DFT results

Ta3NbMo2 (space group P4/mmm, no. 123)
functional: MACE-MPA-0 (machine-learned potential)
E_form: -0.13 eV atom⁻¹

BaS3 (space group Aea2, no. 41)
functional: LDA
cell volume per atom: 25.9 A^3/atom
experiment: BaS3 (P21212): volume = 24.16 Å³/atom (diffraction)

In2AlP2As (space group P3m1, no. 156), (0001) biaxial strain, ε = -1.5%
functional: PET-MAD-S 1.6 (machine-learned potential)
cell volume per atom: 24.2 A^3/atom

TaNb2Ag6In3 (space group Cmmm, no. 65)
functional: HISS
cell volume per atom: 18.5 A^3/atom

TaNi2 (space group Immm, no. 71)
functional: PET-OMAD-S (machine-learned potential)
arithmetic mean of the Voigt and Reuss shear moduli: 71.43 GPa
modulus of elasticity (Hill average): 192.8 GPa
Poisson's ratio (Hill): 0.350
speed of sound (longitudinal, polycrystalline): 4.888 km s⁻¹
transverse wave speed c_T in a polycrystalline solid: 2.350 km s⁻¹
θ_D from the mean sound velocity: 336.6 K

hexagonal La2O3 (space group P-3m1), +3.6% shear strain between [0001] and [11-20]
functional: GW (G0W0@r²SCAN)
calculated smallest valence-to-conduction band gap at the same k-point: 5.823 eV
experiment: La2O3 (C-form, Ia-3): optical gap = 5.6 eV (film, onset of strong absorption, UV absorption edge)

GaAlNP (space group P3m1, no. 156), ε_[11-20] = -0.75%, uniaxial
functional: SevenNet-l3i5 (machine-learned potential)
cell volume per atom: 15.4 A^3/atom

Mg2SnTe3 (space group Immm, no. 71)
functional: PET-OMAD-S (machine-learned potential)
remark: without LO-TO splitting
highest Γ-point phonon frequency: 202 1/cm

TiFe3CoAu (space group R3m, no. 160)
functional: MACE-MPA-0 (machine-learned potential)
E_form: -0.15 eV atom⁻¹

HgZnSe2 (space group I-42d, no. 122), lattice fixed to that of CdZnSe2
functional: WC
calculated band gap: 0.00 eV

CsRbTl2Hg2S4 (space group P2, no. 3)
functional: r²SCAN+rVV10
remark: doubtful: it relaxed to a cell whose proportions differ from the given one's by over 8%
E_form: -0.69 eV atom⁻¹

ScSbSe3 (space group P21/m), +1% uniaxial strain along [100]
functional: PET-OMAD-S+D3(BJ) (machine-learned potential)
remark: without LO-TO splitting
highest Γ-point phonon frequency: 268 1/cm

NbRhCo4 (space group F-43m, no. 216)
functional: PET-OMat-S (machine-learned potential)
cell volume per atom: 12.4 A^3/atom

MgTiTeO6 (space group P312, no. 149)
functional: HSEsol
calculated band gap: 4.25 eV

KInW2O8 (space group P-3m1, no. 164)
functional: PET-OMat-S (machine-learned potential)
c44: 13.03 GPa
highest phonon frequency at q = 0 for the cell used in the calculation: 952.2 1/cm
Poisson's ratio (Hill): 0.261
speed of sound (longitudinal, polycrystalline): 3.370 km s⁻¹
transverse wave speed c_T in a polycrystalline solid: 1.916 km s⁻¹
θ_D from the mean sound velocity: 237.4 K

Sr2RhAg (space group P4/mmm)
functional: HSE06
minimum optical phonon frequency ω_min at the Γ point (imaginary modes negative): 68.66 1/cm

NiAgTe (space group P4/nmm)
functional: HSE06
minimum optical phonon frequency ω_min at the Γ point (imaginary modes negative): 60.66 1/cm

Cu2PdZn3 (space group P4/mmm, no. 123)
functional: rVV10
calculated band gap: 0.00 eV

K6H4IBr (space group C2/m, no. 12)
functional: HSE06
calculated smallest valence-to-conduction band gap at the same k-point: 4.685 eV
arithmetic mean of the Voigt and Reuss shear moduli: 7.80 GPa
modulus of elasticity (Hill average): 19.33 GPa
Poisson's ratio (Hill): 0.240
speed of sound (longitudinal, polycrystalline): 3.282 km s⁻¹
transverse wave speed c_T in a polycrystalline solid: 1.920 km s⁻¹

L10 AuCu (space group P4/mmm)
functional: optB88-vdW
minimum optical phonon frequency ω_min at the Γ point (imaginary modes negative): 130.4 1/cm

LaTa2Ru3 (space group P4/mmm, no. 123)
functional: HSE06
calculated band gap: 0.00 eV

BeZn4Se2Te3 (space group Cm, no. 8)
functional: vdW-DF3-opt1
E_form: -0.49 eV atom⁻¹

KBiO2 (space group C2/c, no. 15)
functional: PBEsol
static ε_r: 13.1

c-BP, uniaxially strained by +2% along [110], zero transverse strain
functional: BLYP
remark: without LO-TO splitting
highest Γ-point phonon frequency: 772 1/cm
experiment: unstrained BP (zinc blende, F-43m): highest zone-centre phonon = 794 cm⁻¹ (300 K, Raman scattering)

Hf3ZrGe4Sb4 (space group I4mm, no. 107), at 2 gigapascals
functional: r²SCAN+SOC
cell volume per atom: 20.4 A^3/atom

Sn2W2S3Se5 (space group Pm, no. 6)
functional: rVV10
E_form: -0.39 eV atom⁻¹

CaBi2S4 (space group R-3m, no. 166)
functional: HSE06
calculated band gap: 1.86 eV

BaCdO2 (space group Pnma, no. 62), lattice fixed to that of SrCdO2
functional: PBEsol
static ε_r: 14.0

Ca2RuH6 (space group Fm-3m, no. 225)
functional: PET-MAD-S 1.6+D3(BJ) (machine-learned potential)
cell volume per atom: 10.0 A^3/atom

NaTlSe2S (space group Cm)
functional: PBEsol
calculated smallest valence-to-conduction band gap at the same k-point: 0.716 eV

Zr3S2Se4 (space group P3m1, no. 156)
functional: HSE06+D3(BJ)
calculated band gap: 1.02 eV

B11 TiAu (space group P4/nmm), +0.8% uniaxial strain along [001]
functional: r²SCAN+SOC
density of electronic states g(E) within roughly 0.2 eV on either side of the Fermi level: 0.505 states/eV per atom
mean magnitude of the group velocity on the Fermi surface: 4.355 10⁵ m/s
strain energy E_s: 0.403 meV per atom
σ_uniaxial (tensile > 0): 0.976 GPa